Calculated properties

Calculations on SrZnAsI [Pmm2] with PBE yield a CBM effective mass of 0.21 m_e.
Calculations on fcc Ag with PBEsol yield a c44 of 53.11 GPa. Experiment gives Ag (Fm-3m) a C44 of 46 GPa (fcc, single crystal).
With MACE-MPA-0 (machine-learned potential), we obtain for Ru4CoPtNi2 [P4/mmm] a bulk modulus B of 277 GPa.
Calculations on a 2D slab of NiO (isotropic in-plane strain of -0.75%) with PBEsol yield an average nearest-neighbor distance of 1.872 angstrom, a distance between the outermost atomic planes of 0.000 angstrom, a minimum first-shell distance around O of 1.872 angstrom and a largest O–ligand distance in the first coordination shell of 1.872 angstrom.
With PBE, we obtain for Co2ZrSi2 [I4/mmm] ((001) biaxial strain, ε = +2%) an average volume per atom of 13.9 Å^3/atom.
With PBE, we obtain for a sheet of CdZnCl4 (+3.6% biaxial strain in its plane) (remark: without LO-TO splitting) a highest Γ-point phonon frequency of 228 cm⁻¹.
With PBE, we obtain for Fe3C2 [I4/mmm] ((001) biaxial strain, ε = +0.5%) an a-axis lattice constant of 2.828 angstrom, a lattice parameter c of 11.58 angstrom, a ρ of 6.870 g cm⁻³, an average nearest-neighbor distance of 1.887 angstrom, a minimum first-shell distance around Fe of 1.864 angstrom and a largest Fe–ligand distance in the first coordination shell of 2.005 angstrom.
With PBEsol, we obtain for RbBe2BO3F2 [R32] (ε_[0001] = -1%, uniaxial) an a-axis lattice constant of 4.451 angstrom, a lattice parameter c of 19.67 angstrom, a ρ of 2.957 g cm⁻³, an average nearest-neighbor distance of 1.607 angstrom, a minimum first-shell distance around Rb of 2.828 angstrom and a largest Rb–ligand distance in the first coordination shell of 2.828 angstrom. As measured, unstrained RbBe2BO3F2 (R32) has a = 4.434, c = 19.758 Å (single crystal, X-ray diffraction).
With r2SCAN+D3(BJ), we obtain for MgSnO2 [Imma] (ε_[010] = -2.4%, uniaxial) an a-axis lattice constant of 5.449 angstrom, a b of 5.391 angstrom, a lattice parameter c of 8.816 angstrom, a ρ of 4.489 g cm⁻³, an average nearest-neighbor distance of 2.026 angstrom and a minimum first-shell distance around Mg of 1.974 angstrom.
Calculations on Li7Mg [P-6m2] ((0001) biaxial strain, ε = +1.6%) with MACE-MPA-0 (machine-learned potential) yield an E_strain of 1.067 meV atom⁻¹ and a mean biaxial stress (tension positive) of 0.529 GPa.
Calculations on TiO2 [Fd-3m] with PBE yield a CBM effective mass of 0.96 m_e. Measurements on TiO2 (anatase, I41/amd) find an electron mass of 1 m_e (approximate).
With PBE, we obtain for MgCu2VO4 [P-6m2] (-1.5% biaxial strain in the (0001) plane) an average volume per atom of 11.5 Å^3/atom.
Calculations on Nb4C3Al MAX phase with PBEsol yield a mean density of states in a window of roughly ±0.4 eV centred on E_F of 0.286 states/eV per atom.
With PBE, we obtain for Co3Ni5Si3Ge [Pm] (+1.12% shear strain between [001] and [100]) a mean density of states in a window of roughly ±0.4 eV centred on E_F of 0.628 states/eV per atom.
Calculations on Ba3WS6 [Fm-3m] with PBEsol yield a ΔH_f of -1.27 eV atom⁻¹.
Calculations on PtPdSi [P4/nmm] with r²SCAN yield a mean density of states in a window of roughly ±0.4 eV centred on E_F of 0.308 states/eV per atom.
With MACE-MPA-0 (machine-learned potential), we obtain for SiC [P-6m2] an energy difference ΔE with respect to the Cm phase of 634.7 meV atom⁻¹.
Calculations on Gd2Re3Al2B4 [C2/c] with PBE+U yield an a-axis lattice constant of 7.171 angstrom, a b of 11.28 angstrom, a lattice parameter c of 7.800 angstrom and a lattice angle β of the conventional cell of 92.40 deg.
Calculations on gamma′-AlCo3 with PBE yield a ρ of 7.417 g cm⁻³, an average nearest-neighbor distance of 2.527 angstrom, an a-axis lattice constant of 3.573 angstrom and an average of the 12 shortest interatomic distances from the Al site of 2.527 angstrom.
With PBE+D3(BJ), we obtain for InGa2Al3N6 [P3m1] (ε_[0001] = -2%, uniaxial) a calculated smallest direct gap of 1.396 eV.
Calculations on ordered BaZr0.5Ti0.5O3 [P4mm] with B3LYP yield a calculated band gap of 4.17 eV. Experiment gives BaZr0.5Ti0.5O3 (alloy, Pm-3m) a band gap of 3.3 eV (diffuse reflectance).
Calculations on NaBiS2 [R-3m] (+1% uniaxial strain along [11-20]) with PBE yield an E_strain of 0.538 meV atom⁻¹ and a uniaxial stress (tension positive) of 0.702 GPa.
With rev-vdW-DF2, we obtain for Ge2Ga2Te5 [P-3m1] ((0001) biaxial strain, ε = +0.8%) a lattice strain perpendicular to the (0001) planes of -0.909 %.
With BLYP, we obtain for Zn6SSe5 [R3] a CBM effective mass of 0.11 m_e.
With PBE, we obtain for L12 FeNi3 [Pm-3m] (+1.5% uniaxial strain along [111]) a magnetization M of 1.19 μB/atom. In experiments on unstrained FeNi3 (Cu3Au type, Pm-3m), the saturation moment per atom is 1.2 μB (ordered, approximate).
Calculations on CaZrIr6Si4 [P6/mmm] with PBE yield an average volume per atom of 16.2 Å^3/atom.
With LDA, we obtain for RuSe2 [Pa-3] a calculated smallest direct gap of 0.563 eV.
Calculations on ordered Ga0.5Al0.5N [P3m1] (P3m1 configuration, 50% heteroatomic pairs) with PBEsol yield an average volume per atom of 10.9 Å^3/atom.
Calculations on CoHf2 [Fm-3m] with PBE yield a c44 of 7.62 GPa and a ν_VRH of 0.410.
Calculations on cubic AlN [F-43m] ((111) biaxial strain, ε = -2%) with MACE-MPA-0+D3(BJ) (machine-learned potential) yield an average volume per atom of 10.2 Å^3/atom. Measurements on unstrained AlN (P63mc) find a volume of 10.43 Å³/atom (diffraction).
With PBE, we obtain for Ag2InGaO4 [P-6m2] a bulk modulus B of 119 GPa.
With mBJ, we obtain for BTaC2 [P63mc] a calculated band gap of 0.28 eV.